DFT results

- hexagonal KTl2Ag3S3 (P6_3/mmc, hexagonal): r2SCAN+rVV10 mass density 6.75 g/cm3, formation energy ΔEcp relative to the most competing phases 17 meV/atom, crystal binding energy relative to isolated atoms 3.16 eV/atom
- tetragonal KBS2O8 (P-4, tetragonal): DFT (r2SCAN) magnetic moment per atom 0.00 Bohr magnetons per atom
- trigonal K3Nb3O6(BO3)2 (P31m, trigonal): DFT (PBE) E_f -2.53 eV/atom
- monoclinic Fe2GeO5 (Cc, monoclinic): r2SCAN+U largest site-resolved magnetic moment 3.97 μ_B, magnetization 0.00 T, E(lowest non-FM order) − E(FM) -126 meV per magnetic atom
- N2IO6Br (P1): rev-vdW-DF2 mass density 2.98 g/cm3
- tetragonal Ba2La2Cu2Ti2O11 (P4/mmm, tetragonal): a test of r2SCAN's magnetic order (no splitting calculated) HSE06 mean altermagnetic band splitting 0.000 eV
- NO3Br (P21/m): hybrid DFT (HSE06) calculated Eg 3.89 eV
- hexagonal Ta3B4C (P6_3/mmc, hexagonal): DFT (r2SCAN) E_f -0.70 eV/atom
- monoclinic Al2VO4(PO4) (C2, monoclinic): r2SCAN+U shear modulus 21.2 GPa, Young's modulus (Y) 32 GPa
- rhombohedral K5Ag3F12 (R-3, rhombohedral): DFT (r2SCAN) magnetic moment per atom 0.00 Bohr magnetons per atom
- cubic La3RuTl (Pm-3m, cubic): DFT (r2SCAN) mass density 7.38 g/cm3, formation energy ΔEcp relative to the most competing phases 13 meV/atom, crystal binding energy relative to isolated atoms 4.41 eV/atom, total DOS at the Fermi energy 0.94 per eV per atom
- orthorhombic Ag2CrS3 (Cmc2_1, orthorhombic): r2SCAN+rVV10 largest site-resolved magnetic moment 2.00 μ_B, magnetization 0.19 T, modulus of the electron spin polarization P(EF) 100 %, E(lowest non-FM order) − E(FM) 8 meV per magnetic atom
- tetragonal Bi2O2Te (I4/mmm, tetragonal): r2SCAN+rVV10 mass density 9.58 g/cm3, formation energy ΔEcp relative to the most competing phases -32 meV/atom, crystal binding energy relative to isolated atoms 3.68 eV/atom
- orthorhombic Hf2I3Br3 (Pmmn, orthorhombic): r2SCAN+D4 mass density 5.68 g/cm3, formation energy ΔEcp relative to the most competing phases 8 meV/atom
- TiFeH2 (Cmmm): DFT (PBE) volume 7.6 Å³ per atom [measured: TiFeH2 (P2/m): volume = 7.78 Å³/atom (diffraction)]
- tetragonal TlFeO2 (I-42d, tetragonal): hybrid DFT (HSE06) E_f -1.30 eV/atom
- cubic HfMnFeIn (F-43m, cubic): DFT (r2SCAN) volume 16.7 Å³ per atom
- monoclinic Y2Ni2BiSb (Cm, monoclinic): DFT (r2SCAN) E_f -0.87 eV/atom
- Cs2MgHgF6 (Fm-3m): HSEsol calculated smallest direct band-gap energy Eg,dir 5.09 eV, calculated Eg^SOC 4.99 eV, mass density 6.21 g/cm3, formation energy ΔEcp relative to the most competing phases 1 meV/atom
- monoclinic AlAsO4 (P2/c, monoclinic): DFT (PBE) shear modulus 134.2 GPa, Young's modulus (Y) 333 GPa
- orthorhombic LiAgVO4 (Imma, orthorhombic): DFT (r2SCAN) volume 12.4 Å³ per atom
- Ti4H5 (R-3m): DFT (r2SCAN) largest site-resolved magnetic moment 0.28 μ_B, magnetization 0.11 T, modulus of the electron spin polarization P(EF) 3 %, E(lowest non-FM order) − E(FM) 2 meV per magnetic atom
- monoclinic Ni3Te4 (C2/m, monoclinic): DFT (r2SCAN) E_f -0.19 eV/atom
- monoclinic CsBi2CuS4 (C2/m, monoclinic): r2SCAN+rVV10 volume 26.4 Å³ per atom [measured: CsBi2CuS4 (Cmc21): volume = 26.35 Å³/atom (diffraction)]